| formula | space group | functional | mean atomic volume [Å^3/atom] | measured |
|---|---|---|---|---|
| Al4CuCdO8 | F-43m | PBE+U | 10.3 | - |
| Ca3Ag3AsP2 | P-62m | PET-MAD-S 1.6 (machine-learned potential) | 20.4 | - |
| TiFe3N | Pm-3m | MACE-MPA-0 (machine-learned potential) | 10.7 | - |
| zinc-blende SiGe | F-43m | GFN1-xTB (tight binding) | 23.1 | - |
| ZnMgSiO4 | Imma | rigid-ion Morse (force field) | 9.5 | - |
| CuAu-ordered Ga2SbAs | P-4m2 | PBEsol | 25.6 | - |
| Pb2SeS | P4/mmm | PBE | 28.5 | - |
| layered perovskite distrontium ruthenate | I4/mmm | PET-MAD-S 1.6 (machine-learned potential) | 13.6 | volume = 13.75 Å³/atom (diffraction) |
| MgCa3F8 | Pm-3m | PET-MAD-S 1.6 (machine-learned potential) | 12.6 | - |
| double perovskite cesium silver indium bromide | Fm-3m | PBEsol | 32.5 | - |
| Pt2Cu2TeS3 | I4/mmm | SevenNet-l3i5 (machine-learned potential) | 17.0 | - |
| Ni6CdHg2Pb3 | P-6m2 | PBE | 18.4 | - |
| KAgSb2S4 | C2 | r2SCAN | 27.6 | - |
| CuNi3Al4 | Im-3m | PBE | 12.4 | - |
| TiZrCd2O6 | R3 | PBEsol | 12.5 | - |
| cubic BiRb3 | - | LDA | 41.2 | - |
| ThCl4 (thorium tetrachloride) | I4_1/amd | MACE-MPA-0 (machine-learned potential) | 28.2 | volume = 26.98 Å³/atom (diffraction) |
| MoWTe4 | Pmn2_1 | PBE+D3(BJ) | 24.3 | - |
| ZnCo2S4 | Fd-3m | PET-OMat-S (machine-learned potential) | 16.0 | - |
| Co4Cu3Ag | P-6m2 | LDA | 11.2 | - |
| Al4NiPtIrRu | Pmmm | r2SCAN | 13.1 | - |
| wurtzite tin carbide | - | SevenNet-l3i5 (machine-learned potential) | 16.2 | - |
| SnHfTe3S | Pm | LDA | 28.4 | - |
| Rh3Hf3Si2Ge | P-6 | MACE-MPA-0 (machine-learned potential) | 16.1 | - |
| NbWTe4 | Pmn21 | PBE+D3(BJ) | 24.7 | - |
| rhombohedral lanthanum oxyfluoride | - | SevenNet-0 (machine-learned potential) | 16.2 | volume = 15.96 Å³/atom (diffraction) |
| GaYO3 | R-3c | revPBE | 11.7 | - |
| CrB-type strontium monosilicide | Cmcm | SevenNet-l3i5 (machine-learned potential) | 27.9 | volume = 27.64 Å³/atom (diffraction) |
| SnGeO4 | P2_1/c | PBE | 11.1 | - |
| WTa2N3 | P-62m | PBEsol | 11.1 | - |
| α-GeSe | Pnma | LDA | 21.6 | volume = 22.91 Å³/atom (diffraction) |
| theta-alumina | - | rigid-ion Morse (force field) | 8.9 | volume = 9.37 Å³/atom (diffraction) |